Calculated properties

crystal, symmetry, case, method, remark, resistivity at 300 K [μΩ cm], measured
Sr2PtGe, Amm2, -, PBEsol, -, 55.8, -
AlAgTa2, "I4/mmm, No. 139", -, r²SCAN, -, 13.6, -
Al3Ru4Si, "Pmmm, No. 47", -, PBEsol, -, 8.0, -
CaLaPdCu, F-43m, -, r²SCAN, -, 29.0, -
NbGeAs, P4/nmm, -, r²SCAN, -, 65.6, -
ZnPtBa2, "Amm2, No. 38", keeping the Sr2PtZn lattice, PBEsol, -, 53.4, -
InVHfC, "P-3m1, No. 164", -, PBEsol, -, 42.8, -
ZrAl, "P-3m1, No. 164", -, PBEsol, doubtful, 54.1, ZrAl (Cmcm): resistivity 105 μΩ cm (293 K)
In2Pd, "Fm-3m, No. 225", -, r²SCAN, -, 5.9, -
Ga5AgSc3, "P-62m, No. 189", -, r²SCAN, -, 69.1, -
MgSn5, R32, -, PBEsol, -, 27.4, -
NbO, Pm-3m, "+1% uniaxial strain along [111], other dimensions held", r²SCAN, -, 19.4, unstrained NbO (Pm-3m): resistivity 21 μΩ cm (295 K)